Q: What does rMS-RPBEl give for MgTi3Fe4 [R-3m, no. 166] (remark: doubtful)?
A: The calculated band gap is 0.00 eV.

Q: What does HSEsol give for Heusler TiFe2Si?
A: The calculated smallest direct gap is 2.036 eV.
In the lab, TiFe2Si (full Heusler L2_1, Fm-3m) shows a band gap of 0.4 eV (film, 300 K, optical absorption).

Task: estimate the LAK result for perovskite yttrium orthoscandate ([001] axis strained uniaxially by -3%).
Answer: median energy of the optical transitions 9.184 eV

Q: What does LDA give for NbRh7 [Fm-3m, no. 225] (remark: doubtful: it includes the strain energy of another functional's geometry)?
A: The energy of formation is -0.24 eV/atom.